crystal; space group; case; method; remark; result; measured
HfMoCo2Si4; No. 47; -; vdW-DF-cx; doubtful: it includes the strain energy of another functional's geometry; formation energy from the elements -0.35 eV atom⁻¹; -
W2Ru5Ni; No. 38; +1% (001) biaxial strain; DFT (LDA); -; density of states N(E) averaged over approximately EF ± 0.2 eV 0.720 states/eV per atom; -
C6F4I2; No. 14; -2% (001) biaxial strain; rVV10; -; atomic volume 17.1 Å³/atom; unstrained C6F4I2 (P21/c): volume 17.39 Å³/atom (180 K, diffraction)
Fe5Co2Ni; No. 160; +3.6% (0001) biaxial strain; DFT-PBEsol; -; calculated E_gap 0.00 eV; -
ZnTiO3; No. 62; -; DFT-PBEsol; -; atomic volume 9.8 Å³/atom; -
Y2IrZn; No. 123; -; SevenNet-l3i5 (machine-learned potential); -; atomic volume 21.7 Å³/atom; -
SnGeSe3; No. 162; -; r2SCAN+rVV10; -; density of states N(E) averaged over approximately EF ± 0.2 eV 0.400 states/eV per atom; -
CS2; No. 136; at 2 GPa; HSE06+D3; without LO-TO splitting; highest Γ-point phonon frequency 1550 cm⁻¹; CS2 (Cmce) at ambient pressure: highest zone-centre phonon 1530 cm⁻¹ (ATR infrared)
CoPt2Cu2Al; No. 42; -; DFT-r2SCAN; doubtful: it includes the strain energy of another functional's geometry; formation energy from the elements -0.03 eV atom⁻¹; -
Ga2TaSbO8; No. 65; at 12 GPa; r2SCAN0; -; calculated E_gap 4.81 eV; -
TaCu3; No. 225; -; vdW-DF2; -; calculated E_gap 0.00 eV; -
C10H4Br2N4S4; No. 14; at 2 GPa; HSE06+D3(BJ); -; calculated E_gap 1.92 eV; -
BaIn6Si2; No. 123; -; DFT-r2SCAN; doubtful: the k-mesh, or the interpolation on it, may be too coarse; "lattice parameter along the a axis 4.699 Å; unit-cell edge length c 10.60 Å"; -
Na2Sb2SeS3; C2/m; -; DFT-HSE06; -; atomic volume 23.9 Å³/atom; -
ZrIrSi; No. 11; -; HISS; -; density of states N(E) averaged over approximately EF ± 0.4 eV 0.408 states/eV per atom; -
La2Au3AlSn4; No. 115; -; DFT (LDA); -; atomic volume 23.2 Å³/atom; -
RbNiO6I; No. 149; at 6 GPa; DFT-HSE06; doubtful: two programs disagree under PBEsol; median ħω of optical transitions 6.967 eV; -
C30H18; No. 15; at 6 GPa; DFT (LDA); -; calculated E_gap 0.89 eV; -
ordered Zn0.25Hg0.75S; No. 160; -; PET-OMAD-S (machine-learned potential); without LO-TO splitting; highest Γ-point phonon frequency 316 cm⁻¹; -
CsCl-type FeSi; -; +1.5% (111) biaxial strain; vdW-DF3-opt2; -; "elastic strain energy 5.240 meV per atom; avg. in-plane stress (+ = tension) 5.429 GPa"; -
AlAu3O6; C2/m; +1% uniaxial strain along [010], other dimensions held; DFT-HSE06; -; "mean nearest-neighbour (NN) spacing 1.936 Å; shortest bond length from Al to its first coordination sphere 1.899 Å; maximum first-shell bond length around aluminum 1.964 Å"; -
La3Au2Sn4; No. 12; -; DFT-r2SCAN; -; average Sn-site bond length (3 nearest neighbors) 2.780 Å; -
Se2Te; C2; -; r2SCAN+D3(BJ); -; bulk modulus K 21 GPa; -
Cs2FeF5; No. 123; in the Rb2FeF5 lattice; LDA+U; -; net spin moment 0.00 μ_B/atom; -
Ta4Nb7; No. 2; at 12 GPa; DFT-r2SCAN; -; density of states N(E) averaged over approximately EF ± 0.4 eV 1.294 states/eV per atom; -
Hf3NbC2Si2; No. 156; -; DFT-r2SCAN; -; density of states N(E) averaged over approximately EF ± 0.2 eV 0.445 states/eV per atom; -
USi3; No. 221; -; OFR2; -; atomic volume 15.9 Å³/atom; volume 16.44 Å³/atom (diffraction)
Cu2CoCl4; No. 121; -; MACE-MPA-0 (machine-learned potential); without LO-TO splitting; highest Γ-point phonon frequency 261 cm⁻¹; -
As3NbO7; No. 20; -; DFT-PBEsol; -; atomic volume 12.9 Å³/atom; -
cubic Na3SbSe4; -; at 3 GPa; DFT-PBEsol; without LO-TO splitting; highest Γ-point phonon frequency 257 cm⁻¹; -
Ti6AlGa2N3; No. 12; in the Zr6AlGa2N3 lattice; DFT-r2SCAN; -; "mean nearest-neighbour (NN) spacing 2.390 Å; average Ti-site bond length (3 nearest neighbors) 2.157 Å"; -
ordered Ga0.8Al0.2P0.4As0.6; No. 44; +1.2% (010) biaxial strain; DFT-PBEsol; -; "absorption edge at α = 10 μm⁻¹ 2.046 eV; optical reflectance for 589 nm light 38.58 %; refractive index at 589 nm 4.210; refractive index at 193 nm 1.105; k (193 nm) 2.598"; -